In the lab, CTa (Fm-3m) shows a = 4.453 Å (polycrystal, X-ray diffraction). With r2SCAN+D4, we obtain for B1 CTa a unit cell dimension a of 4.456 Å.

Experiment gives Mg0.75Cd0.25 (P63/mmc) a = 6.27 Å (Ni3Sn type). Calculations on ordered Mg₀.₇₅Cd₀.₂₅ [No. 194] with vdW-DF2 yield a unit cell dimension a of 6.395 Å and a unit-cell parameter c of 5.183 Å.

As measured, B2V (P6/mmm) has a = 3.006, c = 3.056 Å. With PBEsol, we obtain for hexagonal B₂V a unit cell dimension a of 2.981 Å and a unit-cell parameter c of 2.986 Å.

Experiment gives Mg3O8P2 (P21/c) a = 5.07 Å (Weissenberg photographs, on the paper's own axes). Calculations on farringtonite Mg₃O₈P₂ with RPBE yield a unit cell dimension a of 5.160 Å, a cell length b of 8.473 Å, a unit-cell parameter c of 9.062 Å and a β of 119.96 °.